MgZn<sub>3</sub>O<sub>4</sub> in #115 by PBEsol0 => calculated VBM–CBM gap 3.54 eV [experimental value: Mg0.25Zn0.75O (alloy, wurtzite, P63mc): band gap = 3.8 eV (film, 300 K, optical absorption)]
LaH<sub>2</sub>Br in #166 by DFT-LDA => V/N 17.5 Å³/atom